Calculated properties

| Formula | Space group | Functional | Remark | Maximum zone-center phonon frequency (no LO-TO splitting) [1/cm] | expt. |
|---|---|---|---|---|---|
| rhombohedral KN₃ (potassium azide) | R3̄m | r2SCAN+rVV10 | without LO-TO splitting | 2148 | KN3 (I4/mcm): highest zone-centre phonon 2002 cm⁻¹ (infrared) |